Computed values

## CaPd$_2$Sn [Fm-3m], wavelength: 633, thickness: 10
DFT (PBEsol) results
smallest principal value of ħω_p: 6.33 eV
reflectance at 633 nm: 65 %
plasmonic figure of merit −ε′/ε″ at 633 nm: 0.70
CIE 1976 lightness (L*): 79
a* (+ red, − green): 5
b* color value (+ yellow, − blue): 16

## RbAgHfTe3 [Cmcm]
r2SCAN+rVV10 results
atomic volume: 31.1 Å³ per atom
experimental value: RbAgHfTe3 (P21/m): volume = 31.51 Å³/atom (diffraction)

## NbFeAs [F-43m], temperature: 300
Boltzmann equation in r2SCAN results
mean phonon thermal conductivity at room temperature calculated with the r2SCAN functional: 42.0 W/mK

## antiperovskite lithium oxide bromide
hybrid DFT (HSE06) results
computed energy band gap: 5.88 eV

## KCO [I4/mmm]
DFT (r2SCAN) results
static k value: 5.9

## K$_3$AuSn$_4$ [Pmmn]
r2SCAN+rVV10 results
density: 4.66 g/cm^3
cohesive energy: 2.93 eV per atom

## MgI$_2$·2H$_2$O [C2/m]
the Bethe-Salpeter equation (on r2SCAN's bands) results
total oscillator strength of the lowest bright exciton: 1.47 per nm³
Bethe-Salpeter binding energy E$_b$ of the first singlet exciton: 0.480 eV
energy of the first bright exciton relative to the lowest singlet exciton: 0.000 meV

## Sr$_2$InN [Cmcm]
r2SCAN+rVV10 results
width of the hyperbolic energy window: 0.99 eV
CIELAB chroma: 8
CIE 1976 lightness (L*): 68
a* (+ red, − green): 5
b* color value (+ yellow, − blue): -7
smallest principal value of ħω_p: 0.80 eV

## PbHfS3 [R3c]
r2SCAN+rVV10 results
computed energy band gap: 1.48 eV

## Li4CaSb2 [P63/mmc], temperature: 600, bands: hse06, doping: 20
r2SCAN's bands fitted to HSE06's (with spin-orbit coupling) results
bandgap of the input band structure (HSE06 with spin-orbit coupling, negative if the bands overlap): 0.74 eV

## Sr3Au2Te2 [R-3m]
DFT (PBE) results
atomic volume: 33.1 Å³ per atom

## Cd5Zr2S4Cl10 [P2]
DFT (r2SCAN) results
average electron effective mass: 0.38 m₀